- γ-Ca2SiO4: r2SCAN+U E_form -3.41 eV/atom; vs experiment: formation enthalpy = -2316 kJ/mol (powder, 298 K, high-temperature oxide melt solution calorimetry)
- ordered Ba0.5Ca0.5CO3 (space group #11): r²SCAN E_form -2.44 eV/atom
- Zr4RuPd (space group P4/mmm): r²SCAN E_form -0.46 eV/atom
- RhCaSi2 (space group #63): r²SCAN E_form -0.78 eV/atom
- ScAg5F8 (space group #5): r²SCAN E_form -2.03 eV/atom
- Ba2CuGa (space group R3m): DFT-LDA E_form -0.23 eV/atom
- NiPdF6 (space group R-3): r2SCAN+U E_form -1.80 eV/atom
- Cs2CdSnTe4 (space group I-42m): r²SCAN E_form -0.82 eV/atom
- InOsNd4 (space group #216): r²SCAN E_form -0.33 eV/atom
- Fe6Ga2B (space group P4/mmm): r²SCAN E_form -0.02 eV/atom
- Al2Ti5CN2 (space group #166): rev-vdW-DF2 E_form -1.20 eV/atom
- ZnTi3N (space group #63): r²SCAN E_form -1.01 eV/atom
- Fe8C (space group #139): r²SCAN E_form 0.05 eV/atom
- Zr3Au2Al (space group Fd-3m): r²SCAN E_form -0.52 eV/atom
- TiSi (space group #225): r²SCAN E_form -0.46 eV/atom; vs experiment: TiSi (Pnma): formation enthalpy = -159 kJ/mol
- TaO2F (space group #15): r2SCAN+U E_form -3.20 eV/atom